Simulation summary

Within r2SCAN+rVV10, NaTlTcCl6 [P-31c, #163] is found to have a formation enthalpy of -1.3 eV atom⁻¹.

Within r2SCAN, MgInGaO4 [R3m, #160] is found to have a formation enthalpy of -2.3 eV atom⁻¹.

La2NiPt4Sn3 [P-4m2, #115] was studied in r2SCAN, where its formation enthalpy equals -0.8 eV atom⁻¹.

C11H14N2O7S [P21, #4] was studied in r2SCAN+rVV10, where its formation enthalpy equals -0.4 eV atom⁻¹.

KLiRuBr6 [P312, #149] was studied in r2SCAN+rVV10, where its formation enthalpy equals -1.0 eV atom⁻¹.

LiSr2Nb3O10 [C2, #5] was studied in r2SCAN, where its formation enthalpy equals -3.0 eV atom⁻¹.

Within r2SCAN, La12InSi5 [Immm, #71] is found to have a formation enthalpy of -0.6 eV atom⁻¹.

Within r2SCAN+rVV10, TlGdSe4 [P4/nbm, #125] is found to have a formation enthalpy of -1.1 eV atom⁻¹.

Within r2SCAN+rVV10, C32H20Cu2Mo4N4O17 [P-1, #2] is found to have a formation enthalpy of -0.5 eV atom⁻¹.

Within r2SCAN+U, Cs2NaFeF6 [Fm-3m] is found to have a formation enthalpy of -3.0 eV atom⁻¹.

Within r2SCAN, NaTl2InF6 [Fm-3m] is found to have a formation enthalpy of -2.5 eV atom⁻¹.

Within r2SCAN+rVV10, BaTlInAs2 [C2/m, #12] is found to have a formation enthalpy of -0.7 eV atom⁻¹.

KAgAmTe3 [Cmcm, #63] was studied in r2SCAN+rVV10, where its formation enthalpy equals -0.9 eV atom⁻¹.

Within r2SCAN+rVV10, ordered CsI0.625Br0.375 [R-3m, #166] is found to have a formation enthalpy of -1.9 eV atom⁻¹.

Within r2SCAN, ordered K0.5Na1.5AgP [Pm, #6] is found to have a formation enthalpy of -0.4 eV atom⁻¹.

YPtGa2 [Cmcm, #63] was studied in r2SCAN, where its formation enthalpy equals -1.0 eV atom⁻¹.

Y2In [Pnma, #62] was studied in r2SCAN, where its formation enthalpy equals -0.5 eV atom⁻¹.

Sc3HfFe8 [R3m] was studied in r2SCAN, where its formation enthalpy equals -0.2 eV atom⁻¹.

sodium iodate (NaIO3) [P63, #173] was studied in r2SCAN, where its formation enthalpy equals -0.9 eV atom⁻¹. As measured, NaIO3 (Pnma) has a formation enthalpy of -481.8 kJ/mol (298.15 K, National Bureau of Standards evaluation of thermochemical measurements).

Within r2SCAN, Sc2RhGe [P21/m, #11] is found to have a formation enthalpy of -0.9 eV atom⁻¹.

Within r2SCAN, MnAgZn3 [Cmcm] is found to have a formation enthalpy of -0.1 eV atom⁻¹.

Within r2SCAN, Y3MoB7 [Cmcm] is found to have a formation enthalpy of -0.6 eV atom⁻¹.

Within r2SCAN, MgZn4Ga2 [P-1, #2] is found to have a formation enthalpy of 0.0 eV atom⁻¹.

Bi3Mg2Nb3O14 [R-3m, #166] was studied in r2SCAN, where its formation enthalpy equals -2.4 eV atom⁻¹.